Calculated properties

1. cubic BaTiO3 (Pm-3m), -1% uniaxial strain along [111]: rigid-ion Morse (force field) mean atomic volume 12.7 Å³/atom [lab value: unstrained BaTiO3 (Pm-3m): volume = 12.86 Å³/atom (diffraction)]
2. Al5Cu4Ag (C2/m, No. 12): PET-OMat-S (machine-learned potential) (remark: without LO-TO splitting) highest phonon wavenumber at q = 0 (without LO–TO splitting) 369 cm-1
3. ordered Ge0.5Si0.5O2 (Cmmm, No. 65), +1% uniaxial strain along [010]: GW (G0W0@PBEsol) calculated electronic band gap 4.97 eV
4. B2 AlPd: MACE-MPA-0 (machine-learned potential) (remark: without LO-TO splitting) highest phonon wavenumber at q = 0 (without LO–TO splitting) 210 cm-1
5. TaYLi4O6 (C2, No. 5): DFT-PBE calculated minimum direct band gap 4.081 eV
6. SrSi6N8 (Imm2, No. 44), -4.5% uniaxial strain along [001]: DFT-r2SCAN axial stress under uniaxial loading (tensile positive) -16.22 GPa
7. MoCrO6, free-standing 2D crystal: DFT (LDA) (remark: doubtful) calculated electronic band gap 1.31 eV
8. ordered W0.5Mo0.5Ru3 (P-6m2, No. 187): PET-OMAD-S (machine-learned potential) mean atomic volume 13.8 Å³/atom
9. ordered ZnS0.5Se0.5 (P3m1, No. 156): PET-OMAD-S (machine-learned potential) mean atomic volume 20.8 Å³/atom
10. NiSi (Pmmn), +2.4% uniaxial strain along [010], other dimensions held: DFT-r2SCAN DOS within ~0.2 eV of EF 0.262 states/eV per atom, average band velocity magnitude at EF 5.947 10⁵ m/s, strain energy Es 4.850 meV/atom, axial stress under uniaxial loading (tensile positive) 5.785 GPa
11. B2 cobalt aluminide (Pm-3m, No. 221): revTPSS mean atomic volume 11.2 Å³/atom
12. Ga4Te3S (P3m1): PBE0@PBE calculated minimum direct band gap 1.264 eV
13. rutile vanadium dioxide (P4_2/mnm, No. 136), +2% uniaxial strain along [100]: DFT-PBEsol DOS within ~0.2 eV of EF 0.510 states/eV per atom, spin polarization P close to the Fermi level 81.68 %, maximum spin magnetic moment on a single atom 0.799 μ_B, strain energy Es 1.806 meV/atom, axial stress under uniaxial loading (tensile positive) 3.130 GPa
14. Pb2ScTaO6 (Amm2): DFT-r2SCAN mh* (harmonic average over directions) 0.613 m0, modulus of rigidity (Hill average) 53.62 GPa, VRH Young's modulus 139.5 GPa, νH 0.300, polycrystalline longitudinal sound velocity 4.610 km s⁻¹
15. TiGe (F-43m, No. 216), on the lattice of SnGe: PET-OMat-S (machine-learned potential) (remark: without LO-TO splitting) highest phonon wavenumber at q = 0 (without LO–TO splitting) 179 cm-1
16. Sn3Zr2O10 (Cmmm, No. 65): MACE-MPA-0 (machine-learned potential) lowest zone-centre optic mode frequency (negative when imaginary) 64.73 cm-1
17. L10 NiCu, +3% uniaxial strain along [100]: MEAM (force field) (remark: without LO-TO splitting) highest phonon wavenumber at q = 0 (without LO–TO splitting) 274 cm-1
18. PbAg4SrO4 (C2, No. 5): DFT-PBE (remark: without LO-TO splitting) highest phonon wavenumber at q = 0 (without LO–TO splitting) 471 cm-1
19. mercury telluride (P6_3/mmc, No. 194): DFT-PBEsol mean atomic volume 33.5 Å³/atom [lab value: HgTe (F-43m): volume = 33.50 Å³/atom (diffraction)]
20. Sc5BiSe2Te7, free-standing 2D crystal: DFT-HSE06 (remark: doubtful) VBM depth below vacuum 6.08 eV
21. magnetite (Fe3O4) (Fd-3m): PW91 net magnetic moment μ 0.57 μB per atom [lab value: saturation moment per atom = 0.571 μB (0 K)]
22. CuK2As (Cmcm, No. 63): DFT-PBE mh* (harmonic average over directions) 1.670 m0
23. VHfN2 (P4/mmm, No. 123): DFT-PBEsol incompressibility 274 GPa
24. GeSb2S4 (R-3m): optB86b-vdW DOS within ~0.2 eV of EF 0.380 states/eV per atom
25. BiBaS2Br (I4mm, No. 107): PBE+D3(BJ) formation energy from the elements -1.26 eV per atom
26. Hg3Pb5S4Se4 (R3m, No. 160): DFT-PBE calculated electronic band gap 0.00 eV
27. AlCuCoHf (Pmm2, No. 25): DFT (LDA) mean atomic volume 13.6 Å³/atom
28. AlSb (F-43m): DFT-PBE formation energy from the elements -0.18 eV per atom [lab value: formation enthalpy = -50.2 kJ/mol (cubic, 298 K)]
29. tetragonal lead titanate (P4mm, No. 99), +3% uniaxial strain along [110]: DFT-PBEsol (remark: doubtful) axial stress under uniaxial loading (tensile positive) 5.595 GPa
30. NiNbSi4 (F222, No. 22), at 4 GPa: DFT-PBE distance from silicon to the furthest atom in its first coordination sphere 2.705 Å, volumetric change -2.537 %
31. marshite (copper(I) iodide): PBE+D3 mean atomic volume 28.2 Å³/atom [lab value: volume = 29.08 Å³/atom (diffraction)]
32. MoSTe, sheet: DFT-HSE06 calculated electronic band gap 1.68 eV